r2SCAN run on monoclinic NaAsS2 (space group P2_1/c) finished: cohesive energy = 3.17 eV per atom
BEEF-vdW run on CaPtO3 (space group Cmcm) finished: formation energy = -1.60 eV/atom
r²SCANh run on orthorhombic NaGe3P3 (space group Pmc2_1) finished: calculated band gap = 1.89 eV [observed: band gap = 2.06 eV (powder, diffuse reflectance)]
PET-OMat (a learned potential that was trained on PBE), at its own relaxed structure and not DFT's run on tetragonal HfAu2 (space group I4/mmm) finished: formation energy = -0.61 eV/atom
PBE+D3 run on UB4 (space group P4/mbm) finished: volume = 9.5 Å³/atom [observed: volume = 9.96 Å³/atom (diffraction)]
PBE+D3 run on half-Heusler MnNiSb (space group F-43m) finished: longitudinal speed of sound = 4.98 km/s, transverse speed of sound = 2.62 km/s, Debye temperature = 342 K [observed: Debye temperature = 312 K (bulk value, inelastic neutron scattering)]
r²SCAN+D4 run on eulytine (Bi4Si3O12) finished: lattice constant a = 10.262 Å [observed: a = 10.3 Å (eulytite, neutron diffraction)]
vdW-DF2 run on ferroelectric LiNbO3 (space group R3c) finished: elastic constant C33 = 210 GPa, elastic constant C44 = 51.4 GPa, elastic constant C66 = 62.1 GPa [observed: C33 = 244 GPa, C44 = 60.2 GPa, C66 = 75 GPa (single crystal, from (c11-c12)/2)]
SCAN run on ZnO finished: elastic constant C33 = 240 GPa, elastic constant C44 = 40.3 GPa, elastic constant C66 = 47.4 GPa [observed: C33 = 218 GPa (zincite, single crystal, 298 K), C44 = 42.47 GPa, C66 = 44.3 GPa (hexagonal, class 6mm)]
PBEsol run on monoclinic BaCuB2O5 (space group C2) finished: calculated least direct gap = 0.93 eV
revPBE run on T′-phase Nd2CuO4 (remark: 4f moments left out) finished: spin moment of Cu = 0.00 μB [observed: ordered moment = 0.46 μB (for Cu, at a low temperature, by neutron scattering)]
HSEsol run on sulvanite Cu3VS4 (space group P-43m) (remark: without LO-TO splitting) finished: highest zone-center phonon = 473 cm-1
SCAN run on Na2Mg(CO3)2 (space group R-3) finished: lattice constant a = 4.900 Å, lattice constant c = 16.151 Å [observed: a = 4.939, c = 16.382 Å (single crystal, synchrotron single-crystal XRD)]
BLYP run on gamma-CsPbI3 (space group Pnma) finished: volume = 54.5 Å³/atom [observed: volume = 47.46 Å³/atom (295 K, diffraction)]
r²SCAN+rVV10 with independent particles and HSE06's gap, at long wavelengths run on rock-salt BaSe, using the r2SCAN-rVV10 relaxed structure finished: refractive index = 2.19, birefringence = 0.000 [observed: refractive index = 2.268 (cubic, at 589 nm, 298 K)]
r2SCAN run on cubic ScNi2 (space group Fd-3m) finished: volume = 13.4 Å³/atom [observed: volume = 13.84 Å³/atom (diffraction)]
PET-OMATPES (a learned potential that was trained on r²SCAN), at its own relaxed structure and not DFT's run on farringtonite Mg3(PO4)2 (space group P21/c) finished: volume = 12.1 Å³/atom [observed: volume = 12.18 Å³/atom (diffraction)]
HSE06 with spin-orbit coupling run on tetragonal PtS, based on the r2SCAN crystal structure finished: calculated band gap = 1.48 eV [observed: band gap = 0.64 eV (thermal gap)]
MACE-MPA-0 (a learned potential that was trained on PBE), at its own relaxed structure and not DFT's run on monoclinic Li2ZrO3 (space group C2/c) finished: formation energy = -2.65 eV/atom [observed: formation enthalpy = -1760.2 kJ/mol (298.15 K)]
G0W0 and the Bethe-Salpeter equation, for the lowest exciton, which may be dark or indirect run on Cs2Hg3I8 (space group Cm), on the r2SCAN+rVV10 structure finished: calculated optical gap = 3.00 eV
revPBE+D3 run on cubic NaClO3 (space group P2_13) finished: formation energy = -0.69 eV/atom [observed: formation enthalpy = -365.77 kJ/mol (298 K)]
r²SCAN+rVV10, corrected for spin-orbit coupling run on cubic Ru3Sn7 (space group Im-3m) finished: formation energy = -0.20 eV/atom
r2SCAN run on Ag2MoO4 (space group Fd-3m) finished: volume = 14.3 Å³/atom [observed: volume = 14.45 Å³/atom (298 K, diffraction)]
LAK run on hexagonal Fe2(SeO3)3 (space group P6_3/m) (remark: in its own antiferromagnetic order) finished: magnetic moment = 0.00 μB/atom